DFT results

DFT (PBEsol) run on cubic Rb2PbClF6 (Fm-3m) (remark: without LO-TO splitting) finished: highest optical phonon frequency at Γ = 451 1/cm
r2SCAN+rVV10 run on GeBi2SeTe3, two-dimensional structure finished: average in-plane Young's modulus of the sheet = 76.47 N/m
revPBE+D3(BJ) run on trigonal ordered CuGa0.5Al0.5O2 (P-3m1), +2% uniaxial strain along [0001] finished: calculated energy gap = 1.12 eV; vs measured: unstrained CuGa0.5Al0.5O2 (alloy, R-3m): band gap 2.84 eV (optical absorption)
DFT-LDA run on tetragonal MgPbO2 (P4mm) finished: volume = 16.7 Å³/atom
DFT (PBE) run on tetragonal WO3 (P4/nmm), +1% uniaxial strain along [110] finished: strain energy = 2.116 meV per atom, uniaxial stress (tension positive) = 4.781 GPa
DFT (PBEsol) run on K2MnS2 (Ibam) (remark: not the ground state) finished: maximum atom-resolved spin moment = 4.451 Bohr magnetons; vs measured: ordered moment 2.279 μB (orthorhombic K2MnS2 type, single crystal, for Mn, 4 K, single-crystal neutron diffraction)
DFT (PBE) run on rhombohedral ordered Na0.5Li0.5TaO3 (R3) finished: static dielectric constant ε0 = 49.9
r2SCAN meta-GGA run on orthorhombic PtPdSi2 (Pmn2_1), +1.2% uniaxial strain along [100] finished: density of states within about 0.2 eV of the Fermi energy = 0.210 states/eV per atom
PET-OMat-S (machine-learned potential) run on hcp Ag (P6_3/mmc), +1.2% biaxial strain in the (10-10) plane finished: volume = 18.0 Å³/atom; vs measured: unstrained Ag (P63/mmc): volume 17.81 Å³/atom (diffraction)
DFT (PBEsol) run on orthorhombic MgGeV2O8 (Amm2) (remark: doubtful) finished: conduction-band effective mass = 1.40 m_e
MACE-MPA-0 (machine-learned potential) run on monoclinic CrTi2VC4 (C2/m), +1.6% biaxial strain in the (100) plane finished: volume = 9.4 Å³/atom
DFT (PBE) run on orthorhombic MnCoPdPt (Pmm2) (remark: not the ground state) finished: density of states within about 0.2 eV of the Fermi energy = 0.815 states/eV per atom, mean magnitude of the group velocity on the Fermi surface = 3.045 10⁵ m/s, spin polarisation near the Fermi level = -49.09 %, maximum atom-resolved spin moment = 3.662 Bohr magnetons
DFT (PBE) run on monoclinic RuPtGeSi (P2_1), -2.25% biaxial strain in the (010) plane finished: distance from platinum to the furthest atom in its first coordination sphere = 3.045 Å, relative change in the (010) interplanar spacing = 3.159 %
r2SCAN+D3(BJ) run on monoclinic ordered W0.5Mo0.5Se0.75Te1.25 (Pm), +1.5% biaxial strain in the (001) plane finished: volume = 24.4 Å³/atom
DFT (PBEsol) run on monoclinic MnBiS2Cl (C2/m), +3% biaxial strain in the (001) plane finished: volume = 22.4 Å³/atom; vs measured: unstrained MnBiS2Cl (Pnma): volume 22.68 Å³/atom (diffraction)
rev-vdW-DF2 run on cubic HgI (Pm-3m) finished: volume = 30.5 Å³/atom; vs measured: HgI (I4/mmm): volume 34.92 Å³/atom (150 K, diffraction)
DFT (PBEsol) run on orthorhombic CaCo2O4 (Pnma), +1% uniaxial strain along [100] finished: calculated smallest direct gap = 0.400 eV
MACE-MPA-0 (machine-learned potential) run on cubic MgPbO3 (Pm-3m) (remark: without LO-TO splitting) finished: highest optical phonon frequency at Γ = 727 1/cm
GFN1-xTB (tight binding) run on 3R-MoS2, at 2 GPa (remark: doubtful: it relaxed to a cell whose proportions differ from the given one's by over 8%; without LO-TO splitting) finished: highest optical phonon frequency at Γ = 410 1/cm; vs measured: MoS2 (P63/mmc) at ambient pressure: highest zone-centre phonon 470 cm⁻¹ (300 K, infrared reflectivity)
MACE-MPA-0 (machine-learned potential) run on Na2MnSnTe4 (Cm) finished: G_Hill = 8.93 GPa, aggregate Young's modulus Y (VRH) = 23.99 GPa
DFT (PBE) run on tetragonal MnZn3 (P4/mmm), +1.5% biaxial strain in the (100) plane finished: total magnetic moment per atom = 0.00 μB/atom
PBE+U run on monoclinic Cs2VW3O12 (Cm) finished: lattice parameter along the a axis = 12.68 Å, cell length b = 7.406 Å, length of lattice vector c = 7.292 Å, lattice parameter β (conventional cell) = 124.6 °
MACE-MPA-0 (machine-learned potential) run on tetragonal GeP2Te4 (I-4m2), at 3 GPa finished: volume = 24.9 Å³/atom
DFT (PBEsol) run on WZ InP, -1.6% uniaxial strain along [1-100] finished: lowest optical-branch frequency at the BZ center (negative for an imaginary mode) = 49.58 1/cm